Calculated properties

Within PBE, neutral interstitial Ba (Ba_i) in ThCr2Si2-type BaRu2As2 (25-atom supercell, elemental reference states) is found to have a formation enthalpy of 3.9 eV. Within r2SCAN, cubic perovskite BaSnO3 is found to have a bulk modulus B of 164 GPa. In the lab, it shows a bulk modulus of 178 GPa (cubic perovskite, powder, high-pressure x-ray diffraction). Within LDA, the (11-20) Ba2Li2CS surface (P-6m2) (8.3 Å slab) is found to have an E_vac − E_VBM of 2.4 eV. The (100) surface of Rb2S3 (Cmc21) (3.8 Å film) was studied in HSE06@PBE, where its calculated smallest valence-to-conduction band gap at the same k-point equals 2.578 eV. Within PBEsol, InGa3P2Sb2 (Cm) is found to have an avg. distance from Ga to its 4 NNs of 2.555 angstrom. Within PBEsol, Hf substituting for Nb in Li2NbAsO6 (R3) (1 in 4) is found to have a lattice parameter a of 5.077 angstrom, a lattice constant c of 13.92 angstrom, an average distance from the impurity site to the 6 nearest atoms of 2.070 angstrom and a ΔV/V (per-atom volumes) of 0.718 %. A sheet of GeSb2Te4 (R3m) (2 ML) was studied in rev-vdW-DF2 (remark: doubtful), where its E_vac − EF equals 5.3 eV. Within PBE, the (010) TiTaAgAl3 surface (Amm2) (8.0 Å slab) is found to have an E_vac − EF of 4.1 eV. the (110) beta-SbO2 surface (C2/c) (10.1 Å slab) was studied in r2SCAN, where its calculated band gap equals 0.0 eV. In experiments on bulk SbO2 (Pna21), the band gap is 3.26 eV (powder, UV-vis absorption at room temperature). the (110) TiVN2 surface (P4/mmm) (10.3 Å slab) was studied in LDA, where its DOS within ~0.2 eV of EF equals 0.684 states/eV per atom. Cd4Zn2TeS5 (C2) was studied in PBEsol, where its polycrystalline transverse sound velocity equals 2.046 km/s and its Debye temperature derived from elastic moduli equals 237.0 K. Sn substituting for Ga in CaGa (Cmcm) (8.33% Sn) was studied in PBE, where its DOS within ~0.4 eV of EF equals 0.522 states/eV per atom. the (100) Ga2Al3As5 surface (Imm2) (8.1 Å slab) was studied in PBE0@PBE (remark: doubtful: the k-points may have missed a band edge, or a crossing of bands), where its electron affinity equals 3.5 eV. A neutral Ge monovacancy (V_Ge) (site 2 of 2) in SiGe2N4 (P2_1/m) (calculated in a cell of 28 atoms) was studied in r2SCAN+rVV10, where its calculated largest gap near EF equals 1.837 eV and its calculated highest occupied to lowest unoccupied eigenvalue gap equals 0.160 eV. Within MACE-MPA-0 (machine-learned potential), Pt2Co5Ni (Immm) is found to have a polycrystalline transverse sound velocity of 3.009 km/s and a Debye temperature derived from elastic moduli of 431.5 K. Within PBEsol, the (10-10) HfZrC2 surface (R-3m) (3.8 Å slab) is found to have an E_vac − E_VBM of 3.6 eV. A neutral Mo monovacancy (V_Mo) in MoB4 (Immm) (40-atom supercell, B-rich conditions) was studied in revPBE (remark: doubtful: it includes the strain energy of another functional's geometry), where its formation enthalpy equals 3.7 eV. Within PET-OMat-S (machine-learned potential), FeCo2Ni (P4/mmm) is found to have a G_Hill of 82.55 GPa, an E_Hill of 213.8 GPa, a c11 of 235.9 GPa, a c12 of 151.3 GPa, a c13 of 143.8 GPa and a c33 of 215.9 GPa. Within SCAN, the (11-20) KO3Br surface (R3m) (12.1 Å slab) is found to have an electron affinity of 2.3 eV. Within PBE+D3(BJ), a sheet of GeBi2I2 (R-3m) (2 ML) (remark: doubtful) is found to have a DOS within ~0.2 eV of EF of 0.032 states/eV per atom. the (11-20) PbCdSSe surface (R3m) (6.0 Å slab) was studied in HSE06@PBE, where its E_vac − E_VBM equals 5.4 eV. hcp Sc was studied in r2SCAN, where its lattice parameter a equals 3.332 angstrom, its lattice constant c equals 5.198 angstrom, its mass per unit volume equals 2.988 g/cc, its average nearest-neighbor distance equals 3.233 angstrom and its smallest interatomic separation equals 3.233 angstrom. In the lab, Sc (P63/mmc) shows a = 3.31 Å (hexagonal) and a density of 3 g/cm³ (298 K). K3NaTeSeO8 (P3m1) was studied in PBEsol, where its formation energy per atom equals -1.4 eV/atom. Within PBEsol, the (11-20) ZnSiCS surface (R3m) (8.2 Å slab) is found to have a surface formation energy of 1.0 J m⁻².